Computed values

| Compound | Symmetry | System | experiment | Theory | Remark | Result |
|---|---|---|---|---|---|---|
| ordered Ba0.5Sr0.5LaAg4 | Immm | - | - | DFT-HSE06 | - | density of states within about 0.4 eV of the Fermi level 0.553 states/eV per atom |
| ordered ScTiSi0.25Ge0.75 | I4mm | - | - | DFT (LDA) | - | density of states within about 0.4 eV of the Fermi level 0.924 states/eV per atom |
| BaCuSn3 | I4mm | - | - | DFT-PBEsol | doubtful | density of states within about 0.4 eV of the Fermi level 0.265 states/eV per atom |
| ScRh2PtB | P4/mmm | - | - | mBEEF | - | density of states within about 0.4 eV of the Fermi level 0.148 states/eV per atom |
| YZrIr2Al | F222 | - | - | WC | - | density of states within about 0.4 eV of the Fermi level 0.712 states/eV per atom |
| Ba2AuAgAs2 | Amm2 | - | - | HSEsol | - | density of states within about 0.4 eV of the Fermi level 0.030 states/eV per atom |
| Y2Co3Ge | R-3m | - | - | DFT (LDA) | - | density of states within about 0.4 eV of the Fermi level 1.131 states/eV per atom |
| Mg2CdSc6In3 | C2/m | +2.4% biaxial (100) strain at constant perpendicular cell length | - | HISS | - | density of states within about 0.4 eV of the Fermi level 0.513 states/eV per atom; energy relative to the unstrained cell 12.47 meV/atom; mean in-plane stress, positive in tension 3.513 GPa |
| Cu2ZnSnSe3S | Cm | - | - | DFT-r2SCAN | - | density of states within about 0.4 eV of the Fermi level 0.177 states/eV per atom; highest zone-centre vibration of the computed cell 298.0 cm⁻¹; energy of mixing from Cu2ZnSnS4 and Cu2ZnSnSe4 in the P-42m structure 4.381 meV/atom |
| PdPt5Cu2 | I4/mmm | - | - | r2SCAN+SOC | doubtful | density of states within about 0.4 eV of the Fermi level 0.849 states/eV per atom |
| Pt4Al3Ge | Pm | - | - | DFT-HSE06 | doubtful: it relaxed to a cell whose proportions differ from the given one's by over 8% | density of states within about 0.4 eV of the Fermi level 0.249 states/eV per atom; highest zone-centre vibration of the computed cell 361.6 cm⁻¹; energy of mixing from PtGe and PtAl in the Pnma structure -9.555 meV/atom |
| Mg2Y6Ga3Si | I4mm | - | - | DFT-r2SCAN | - | density of states within about 0.4 eV of the Fermi level 0.604 states/eV per atom |
| NiPd3Ag | C2/c | - | - | DFT-HSE06 | - | density of states within about 0.4 eV of the Fermi level 0.357 states/eV per atom; spin polarisation near the Fermi level -35.10 %; largest spin moment on one atom 1.566 μB |
| ZrRh5 | P2/m | - | - | LAK | - | density of states within about 0.4 eV of the Fermi level 0.995 states/eV per atom |
| CaYIr2Al | C2 | - | - | PBEsol+U | - | density of states within about 0.4 eV of the Fermi level 0.490 states/eV per atom |
| CaCdCu4O6 | Pmm2 | - | - | r2SCAN+SOC | - | density of states within about 0.4 eV of the Fermi level 0.283 states/eV per atom |
| NbTi5C6 | P-3m1 | +3% [0001] uniaxial strain, lateral dimensions fixed | - | DFT-HSE06 | - | density of states within about 0.4 eV of the Fermi level 0.162 states/eV per atom; energy relative to the unstrained cell 15.94 meV/atom; uniaxial stress, positive in tension 16.25 GPa |
| SnC | Cm | - | - | DFT-PBEsol | - | density of states within about 0.4 eV of the Fermi level 0.274 states/eV per atom; highest zone-centre vibration of the computed cell 1117 cm⁻¹ |
| AuNi5 | Cmmm | - | - | DFT (LDA) | - | density of states within about 0.4 eV of the Fermi level 1.593 states/eV per atom; spin polarisation near the Fermi level -56.27 %; largest spin moment on one atom 0.547 μB |
| ordered In2.5Ga0.5P2Bi | P3m1 | - | - | DFT-PBEsol | - | density of states within about 0.4 eV of the Fermi level 0.181 states/eV per atom; shear modulus (Hill average) 18.93 GPa; Young's modulus (Hill average) 50.70 GPa; elastic constant C11 81.06 GPa; elastic constant C12 38.82 GPa; elastic constant C13 34.45 GPa |
| InAlGa2PSb3 | Cm | - | - | rev-vdW-DF2 | - | density of states within about 0.4 eV of the Fermi level 0.090 states/eV per atom; energy of mixing from InGa3PSb3 and InAl3PSb3 in the R3m structure 2.492 meV/atom |
| Ba3Rh6Zn2Cd | C2/m | - | - | DFT-r2SCAN | - | density of states within about 0.4 eV of the Fermi level 0.682 states/eV per atom; highest zone-centre vibration of the computed cell 231.5 cm⁻¹; energy of mixing from BaRh2Zn and BaRh2Cd in the R-3m structure 8.316 meV/atom |
| FeC2N2S2 | C2/m | - | ordered moment = 4.95 μB (for Fe, 10 K, neutron powder diffraction) | DFT (LDA) | not the ground state | density of states within about 0.4 eV of the Fermi level 0.499 states/eV per atom; spin polarisation near the Fermi level -75.29 %; largest spin moment on one atom 3.124 μB |
| NbSi5C4Ge2 | P3m1 | - | - | DFT-HSE06 | - | density of states within about 0.4 eV of the Fermi level 0.239 states/eV per atom |
| ordered Hf0.25Zr0.75Se1.5Te0.5 | P3m1 | +1.5% biaxial (0001) strain at constant perpendicular cell length | - | r2SCAN+D3(BJ) | - | density of states within about 0.4 eV of the Fermi level 0.176 states/eV per atom; energy relative to the unstrained cell 4.381 meV/atom; mean in-plane stress, positive in tension 1.720 GPa |
| Nb2Co3Rh3 | Fmmm | - | - | DFT-PBEsol | - | density of states within about 0.4 eV of the Fermi level 0.882 states/eV per atom; shear modulus (Hill average) 152.8 GPa; Young's modulus (Hill average) 385.5 GPa; highest zone-centre vibration of the computed cell 274.9 cm⁻¹; energy of mixing from NbRh3 and NbCo3 in the Pm-3m structure 33.76 meV/atom; Poisson's ratio (Hill average) 0.262 |
| ordered NiAl0.75In1.25 | P-43m | - | - | MS2 | doubtful | density of states within about 0.4 eV of the Fermi level 0.404 states/eV per atom |
| Pd2Ag2Ga | Fmmm | - | - | DFT (LDA) | - | density of states within about 0.4 eV of the Fermi level 0.275 states/eV per atom |
| Ni3PdTl8 | Pm-3m | - | - | DFT-PBEsol | doubtful | density of states within about 0.4 eV of the Fermi level 0.526 states/eV per atom |
| MgInGa4S8 | F-43m | -2% uniaxial strain along [111] | - | PBEsol+D3(BJ) | - | density of states within about 0.4 eV of the Fermi level 0.181 states/eV per atom |
| Fe2BiSbO8 | Immm | uniaxial strain ε = +2.4% along [100] | - | BLYP | - | density of states within about 0.4 eV of the Fermi level 0.258 states/eV per atom; largest spin moment on one atom 3.811 μB |
| Hf3Al4B2 | R32 | - | - | HISS | - | density of states within about 0.4 eV of the Fermi level 0.099 states/eV per atom; highest zone-centre vibration of the computed cell 639.7 cm⁻¹ |